First-principles data

As measured, SrO (Fm-3m) has a density of 4.9 g/cm³ and a = 5.13 Å (NaCl type (B1)).
Q: What does r2SCAN meta-GGA give for rock-salt SrO [Fm-3m]?
A: The density ρ is 4.982 g/cm3, the average nearest-neighbour interatomic distance is 2.585 Å, the unit-cell edge length a is 5.170 Å and the average Sr-site bond length (6 nearest neighbors) is 2.585 Å.

Task: estimate the DFT (PBE) result for ordered Cd<sub>0.5</sub>Zn<sub>0.5</sub>O [P4/mmm, tetragonal] (lattice parameters set to MgZnO<sub>2</sub> values) (remark: without LO-TO splitting).
Answer: ω<sub>max</sub>(Γ) 644 1/cm

Q: What does PET-OMAD-S (machine-learned potential) give for RbLaAsCl [R3m]?
A: The Voigt–Reuss–Hill shear modulus is 15.85 GPa, the Young's modulus (Voigt–Reuss–Hill average) is 40.20 GPa, the elastic constant C<sub>11</sub> is 50.33 GPa, the elastic constant C<sub>12</sub> is 23.46 GPa, the elastic constant C<sub>13</sub> is 15.69 GPa and the elastic constant C<sub>33</sub> is 50.16 GPa.

Q: What does HSEsol give for ordered BaZr<sub>0.5</sub>Ti<sub>0.5</sub>O<sub>3</sub> [P4/mmm, tetragonal] (under uniaxial strain of -3% in the [110] direction)?
A: The computed smallest valence-to-conduction band gap at the same k-point is 3.788 eV.

Q: What does GW (G0W0@PBE) give for HfTi3O8 [P2/m]?
A: The computed smallest valence-to-conduction band gap at the same k-point is 3.603 eV.

Q: What does DFT (PBE) give for Al<sub>8</sub>Cu<sub>2</sub>PtRu [C222, orthorhombic]?
A: The density of states within about 0.4 eV of the Fermi energy is 0.443 states/eV per atom.

As measured, CO2 (Pa-3) has a volume of 14.82 Å³/atom (150 K, diffraction).
Task: estimate the r2SCAN meta-GGA result for CO<sub>2</sub> [P6<sub>4</sub>22, hexagonal].
Answer: atomic volume 8.1 A^3/atom

Q: What does DFT (PBE) give for Al4PAs2Sb [Amm2]?
A: The electron effective mass is 0.14 m0.

Task: estimate the DFT (PBEsol) result for AlLuO<sub>3</sub> [R32, rhombohedral].
Answer: atomic volume 10.8 A^3/atom

Task: estimate the GLLB-SC result for Sn<sub>3</sub>HfO<sub>8</sub> [C2/m, monoclinic].
Answer: hole effective mass (harmonic mean over directions) 1.753 m0

Q: What does DFT (PBEsol) give for BeZrSi [P6<sub>3</sub>/mmc, hexagonal] (remark: without LO-TO splitting)?
A: The ω<sub>max</sub>(Γ) is 680 1/cm.

Task: estimate the DFT-LDA result for a nanosheet of GeSb<sub>2</sub>Se<sub>2</sub>Te<sub>2</sub> (+1.5% uniaxial strain along the shortest lattice vector).
Answer: softest optical mode frequency at q = 0 (negative if unstable) 36.70 1/cm

Q: What does WC give for CuAg<sub>2</sub>Co [Pmm2, orthorhombic] (biaxially strained by +3% in the (001) plane)?
A: The density of states within about 0.2 eV of the Fermi energy is 1.014 states/eV per atom, the spin polarization near the Fermi level is -71.25 % and the highest spin moment of any atom is 1.640 Bohr magnetons.

Q: What does HSE06 hybrid DFT give for a sheet of SnSe2 (on the lattice of PtSe2)?
A: The computed smallest valence-to-conduction band gap at the same k-point is 1.857 eV.

Task: estimate the DFT (PBEsol) result for rutile VO<sub>2</sub> [P4<sub>2</sub>/mnm, tetragonal] (under uniaxial strain of -1% in the [001] direction).
Answer: magnetization M 0.33 μB/atom

Q: What does DFT (PBEsol) give for ordered Ge<sub>0.2</sub>Si<sub>0.8</sub>C [I-4, tetragonal]?
A: The density ρ is 3.823 g/cm3, the average nearest-neighbour interatomic distance is 1.895 Å, the unit-cell edge length a is 6.955 Å, the lattice parameter c is 4.400 Å and the average Ge-site bond length (4 nearest neighbors) is 1.972 Å.